AM05 run on strontium titanium tin oxide (Sr2TiSnO6) (space group #123) finished: formation energy = -2.75 eV/atom
vdW-DF-C09 run on tin hafnium germanide (SnHf6Ge7) (space group #12) (remark: doubtful: it includes the strain energy of another functional's geometry) finished: formation energy = -0.35 eV/atom
DFT-PBE run on hafnium vanadium nitride (HfVN2) (space group #123) (remark: doubtful) finished: formation energy = -1.29 eV/atom
DFT-PBE run on TaV5C4Si2 (space group #164) (remark: doubtful: it includes the strain energy of another functional's geometry) finished: formation energy = -0.55 eV/atom
DFT-r2SCAN run on scandium niobium oxide (ScNbO4) (space group #115) finished: formation energy = -3.27 eV/atom
DFT-PBEsol run on InGaSe2Te (space group #160) (remark: doubtful: it includes the strain energy of another functional's geometry) finished: formation energy = -0.39 eV/atom
PET-OMat-S (machine-learned potential) run on Zr4AlN3 (space group P63/mmc) finished: formation energy = -1.48 eV/atom
optB88-vdW run on manganese aluminum gallium carbide (Mn6AlGaC2) (space group #225), moments aligned ferromagnetically (remark: doubtful: it includes the strain energy of another functional's geometry) finished: formation energy = -0.18 eV/atom
DFT-PBE run on strontium zirconium niobium oxide (Sr2ZrNbO6) (space group #123), initially P4mm (remark: doubtful: it includes the strain energy of another functional's geometry) finished: formation energy = -3.05 eV/atom
DFT (LDA) run on SnGeSe2 (space group #6) finished: formation energy = -0.28 eV/atom
SCAN run on intermetallic NiCu (space group #187) finished: formation energy = 0.07 eV/atom
MACE-MPA-0 (machine-learned potential) run on zirconium tantalum silicide (ZrTaSi) (space group #46) finished: formation energy = -0.63 eV/atom
DFT-PBEsol run on SiC (space group #8) finished: formation energy = 0.19 eV/atom; vs lab value: SiC (β, cubic, F-43m): formation enthalpy = -65.3 kJ/mol (298 K)
MS2 run on rhombohedral perovskite KNbO3 finished: formation energy = -2.55 eV/atom; vs lab value: KNbO3 (orthorhombic perovskite, Amm2): formation enthalpy = -1336 kJ/mol (powder, 298 K, oxide melt solution calorimetry with thermochemical cycle)
DFT-r2SCAN run on HfMoAs2O2 (space group C2/m) finished: formation energy = -1.53 eV/atom
PBE+D3(BJ) run on indium gallium sulfide (InGaS2) (space group #160) finished: formation energy = -0.62 eV/atom
PBE+U run on sodium chromium oxide (Na7Cr5O12) (space group #12) finished: formation energy = -2.12 eV/atom
DFT-PBEsol run on Cd2Zn3SeTe4 (space group #160) finished: formation energy = -0.42 eV/atom
DFT-PBE run on thallium indium vanadium fluoride (Tl2InVF6) (space group #225) (remark: doubtful: it includes the strain energy of another functional's geometry) finished: formation energy = -2.28 eV/atom
DFT (LDA) run on HfPtS4 (space group P2/m) (remark: doubtful: it includes the strain energy of another functional's geometry) finished: formation energy = -1.02 eV/atom
LAK run on HfGeO4 (space group #30) (remark: doubtful: it includes the strain energy of another functional's geometry) finished: formation energy = -2.87 eV/atom
DFT-PBEsol run on calcium zinc oxide (CaZn3O4) (space group #121) finished: formation energy = -1.82 eV/atom
DFT-r2SCAN run on lead titanium zirconium oxide (Pb2TiZrO6) (space group #123) finished: formation energy = -2.58 eV/atom
LAK run on zirconium tantalum silicide (ZrTaSi2) (space group #26) (remark: doubtful: it includes the strain energy of another functional's geometry) finished: formation energy = -0.62 eV/atom